DFT results

Calculations on 3R-MoSe2 [R3m] with PBE+D3(BJ) yield a calculated lowest direct band-gap energy E_dir of 1.524 eV. Experiment gives MoSe2 (2H, P63/mmc) a smallest direct gap of 1.6 eV.
Calculations on InScAl2O6(010) surface [P21/c, #14] (5.1 Å thick) with HSE06 yield a calculated lowest direct band-gap energy E_dir of 3.706 eV.
With HSE06@PBE, we obtain for the (100) surface of SnSi5 [I-4m2] (5.9 Å film, hydrogen-capped) a calculated lowest direct band-gap energy E_dir of 1.734 eV.
Calculations on the (11-20) surface of MgGeN2 [P3m1] (6.4 Å film) with HSE06@PBE yield a calculated lowest direct band-gap energy E_dir of 2.254 eV. Measurements on MgGeN2 (Pna21) find a band gap of 4.28 eV (film, optical transmittance).